Q: What does DD-r2SCANH with spin-orbit coupling give for MgZnTi2O6 (R3)?
A: The theoretical band gap is 5.62 eV.

Q: What does r2SCANh give for neutral v_S in spinel CdSc2S4 (S-rich)?
A: The formation energy is 3.64 eV.

Task: estimate the DD-r2SCANH with spin-orbit coupling result for M'-YTaO4.
Answer: theoretical band gap 6.63 eV
When it is measured, the optical gap is 5.1 eV (at an unstated temperature, from absorption and luminescence, on a powder).

Q: What does r2SCAN give for Ba3Pd2Sn2 (Pbcm)?
A: The formation energy is -0.77 eV/atom.